{"formula": "La5Si3", "sg": "I4/mcm, No. 140", "xc": "LAK", "enthalpy of formation [eV atom⁻¹]": -0.58}
{"formula": "siderite (FeCO3)", "sg": "R-3c", "xc": "HSE06+D3", "remark": "D3 may have made this false", "static dielectric constant": 7.6, "observed": "static permittivity 7 (siderite, mineral, radio to microwave frequency)"}
{"formula": "FeOCl", "sg": "Pmmn", "xc": "rVV10", "enthalpy of formation [eV atom⁻¹]": -1.20, "observed": "formation enthalpy -414.2 kJ/mol, or -1.431 eV/atom (powder, 298 K, calorimetry)"}
{"formula": "Li2GeO3", "sg": "Cmc21, No. 36", "xc": "HSE06+D3", "static dielectric constant": 6.2, "observed": "static permittivity 9.5"}
{"formula": "rutile FeF2", "sg": "P42/mnm", "xc": "vdW-DF3-opt2", "atomic volume [Å³/atom]": 12.1, "observed": "volume 12.17 Å³/atom (diffraction)"}
{"formula": "A15 Ti3Ir", "sg": "Pm-3n", "xc": "DFT-r2SCAN", "energy required to separate the solid into free neutral atoms [eV atom⁻¹]": 5.89}
{"formula": "rock salt CeN", "xc": "revPBE", "Ce spin moment [Bohr magnetons]": 0.35}
{"formula": "orthorhombic perovskite NdScO3", "xc": "PBE+D3", "static dielectric constant": 25.5, "observed": "static permittivity 27 (perovskite, polycrystal)"}
{"formula": "rhombohedral BiI3", "sg": "R-3", "case": "on the r2SCAN+rVV10 structure", "xc": "r2SCANh", "calculated minimum direct energy gap [eV]": 3.23, "observed": "smallest direct gap 1.96 eV (single crystal, spectroscopic ellipsometry)"}
{"formula": "delta-VN", "xc": "AM05", "isotropic shear modulus [GPa]": 172, "polycrystalline elastic modulus E [GPa]": 443, "isotropic Poisson's ratio": 0.287, "stiffness matrix element C11 [GPa]": 686, "stiffness matrix element C12 [GPa]": 177, "stiffness matrix element C13 [GPa]": 177, "observed": "shear modulus 159 GPa (isotropic average), Young's modulus 357 GPa (NaCl type); VN (Fm-3m): Poisson's ratio 0.256 (film, VRH average of measured elastic constants), C11 533 GPa (film, line-focus acoustic microscopy); VN (cubic, Fm-3m): C12 121 GPa (epitaxial single-crystal film on MgO(001), 1.2 um thick, SAW velocity directional variation)"}
{"formula": "kyawthuite (BiSbO4)", "xc": "r2SCAN+rVV10", "remark": "the highest of several in any direction", "zone-center LO phonon frequency [cm^-1]": 755}
{"formula": "cubic Laves phase YFe2", "xc": "DFT-PBE", "magnetization M [μB per atom]": 1.06, "observed": "saturation moment per atom 0.9667 μB (4.2 K, saturation magnetization)"}
{"formula": "tetragonal PdS", "xc": "PBE0", "atomic volume [Å³/atom]": 17.2, "observed": "volume 17.07 Å³/atom (diffraction)"}
{"formula": "RbY(TeO3)2", "sg": "Pnma, No. 62", "case": "using the r²SCAN-relaxed structure", "xc": "r2SCAN0", "calculated band-gap energy [eV]": 5.24}
{"formula": "Ni2P", "sg": "P-62m, No. 189", "xc": "revPBE", "atomic volume [Å³/atom]": 11.4, "observed": "volume 11.17 Å³/atom (diffraction)"}
{"formula": "szomolnokite (FeSO4·H2O)", "xc": "DFT-PBEsol", "stiffness matrix element C33 [GPa]": 70.0, "stiffness matrix element C44 [GPa]": 25.2, "stiffness matrix element C66 [GPa]": 29.7}